1. Ca2AuN (Cmcm, no. 63): r2SCAN, with independent particles 193 nm k value of the film 1.10, index of refraction of the film at 193 nm 1.29
2. Co3AlSi5 (Imm2, no. 44): r2SCAN meta-GGA ΔEf -0.38 eV atom⁻¹
3. RhPd (R-3m): phonons alone in PBEsol, at 300 K electronic mean free path ℓ at T = 300 K 5.3 nm
4. In4As3P (P-43m, no. 215): r2SCAN meta-GGA r2SCAN electron-phonon coupling constant λ at a doping of 0.05 holes per atom 0.187, ω_log (r2SCAN, 0.05 holes/atom) 12.3 meV, superconducting critical temperature Tc at a hole doping of 0.05 per atom (anisotropic theory, r2SCAN) 0.0 K, r2SCAN superconducting transition temperature at a doping of 0.05 holes per atom 0.0 K
5. α-disodium disilicate, temperature: 300: r2SCAN meta-GGA highest principal lattice thermal conductivity (LTC) at 300 K from an r2SCAN phonon BTE calculation 3.00 W/(m K), Tr(κL)/3 of the isotopically pure material at 300 K (BTE, r2SCAN functional) 2.73 W/(m K), r2SCAN BTE 4ph share of heat-carrying phonon scattering at T = 300 K 27.8 %, phonon MFP at 50% of cumulative κL at 300 K from the Boltzmann transport equation with r2SCAN 6.2 nm, lattice contribution to the thermal conductivity along a at 300 K (Boltzmann transport, r2SCAN functional) 2.63 W/(m K), component of the lattice thermal conductivity tensor along b at 300 K (DFT-r2SCAN, BTE) 3.00 W/(m K)
6. spinel MgIn2O4 (Fd-3m): r2SCAN+U BTE-calculated LTC along the a axis at 300 K using r2SCAN+U 24.78 W/(m K), κ_lat,b (300 K, BTE, r²SCAN+U) 24.78 W/(m K), r²SCAN+U Boltzmann transport lattice thermal conductivity κ_lat along [001] at 300 K 24.78 W/(m K), phonon thermal conductivity κph in the direction where it is highest, from the Boltzmann equation with r2SCAN+U at 300 K 24.78 W/(m K), MFP above which phonons contribute half of κL at 300 K from the Boltzmann transport equation with r²SCAN+U 257.5 nm, average κL at 300 K without isotope scattering (r2SCAN+U, phonon BTE) 24.87 W/(m K)
7. SrZnOS (P63mc): r2SCAN meta-GGA net spin moment 0.00 Bohr magnetons per atom
8. antiperovskite Ca3SnO: Boltzmann equation in r2SCAN relative coherence contribution to the lattice thermal conductivity at 300 K (BTE, r2SCAN) 3.68 %, r2SCAN anisotropy ratio (max/min) of the lattice thermal conductivity κL at 300 K 1, lattice thermal conductivity along the least conductive direction at 300 K (r2SCAN) 6.84 W/(m K), mean relative phonon linewidth at 300 K (r2SCAN) 1.5 %, mean κ_lat at T = 300 K obtained by solving the phonon Boltzmann equation with r2SCAN force constants 6.84 W/(m K) [measured: Ca3SnO (Pm-3m): thermal conductivity 1.7 W/(m K) (polycrystal, doped, 290 K, four-contact measurement)]